Simulation summary

| Compound | Symmetry | Functional | Result | observed |
|---|---|---|---|---|
| rhombohedral K2Sr6CrTi4Os3O24 | No. 166 | r2SCAN+U | magnetisation with spins free to turn 0.06 T; net moment per magnetic atom with spins free to turn 0.61 μB | - |
| Bi2Se3 | P63/m | r2SCAN+rVV10 | volume 30.4 Å³/atom | Bi2Se3 (R-3m): volume = 28.38 Å³/atom (diffraction) |
| CuMg3SbF5 | Amm2 | r2SCAN+rVV10 | net magnetic moment 0.00 μB/atom | - |
| tetragonal VZnC | No. 129 | r2SCAN meta-GGA | volume 10.9 Å³/atom | - |